Measurements on LaNbO4 (monoclinic fergusonite, C2/c) find a highest zone-centre phonon of 803.4 cm⁻¹ (powder, 300 K, Raman spectroscopy). According to PBEsol, lanthanum orthoniobate (LaNbO<sub>4</sub>) [P-4m2] (remark: without LO-TO splitting) has a highest phonon wavenumber at q = 0 (without LO–TO splitting) of 633 1/cm.